r²SCAN predicts that the palladium gallium oxide PdGa2O5 [No. 2] has a formation energy of -1.44 eV per atom.
r2SCAN+rVV10 gives BPF6 [No. 8] a formation energy of -2.59 eV per atom.
HSE06 gives potassium tetrachloroaurate(III) [No. 63] a formation energy of -0.98 eV per atom. Experiment gives KAuCl4 (P21/c) a formation enthalpy of -609 kJ/mol, or -1.052 eV/atom (isoperibol solution calorimetry).
r2SCAN+rVV10 predicts that GaSnTaS5 [P1] has a formation energy of -0.81 eV per atom.
r²SCAN predicts that the calcium hafnium oxide CaHfO [No. 63] has a formation energy of -2.10 eV per atom.
HSE06 predicts that FeSc2AlO6 [P-6m2] has a formation energy of -3.07 eV per atom.
HSE06 gives Nd2NiHfAs2F4 [P3m1] a formation energy of -2.80 eV per atom.
r2SCAN+U+rVV10 predicts that the holmium cobalt iron chloride HoCoFeCl7 [No. 2] has a formation energy of -1.71 eV per atom.
r²SCAN predicts that NbSiO4 [No. 4] has a formation energy of -2.87 eV per atom.
r²SCAN predicts that the zirconium palladium arsenide Zr3Pd4As4 [No. 6] has a formation energy of -0.93 eV per atom.
r2SCAN+rVV10 predicts that BiNbSbSe6 [No. 11] has a formation energy of -0.44 eV per atom.
r²SCAN gives the lanthanum silver oxide La3AgO5 [No. 193] a formation energy of -2.83 eV per atom.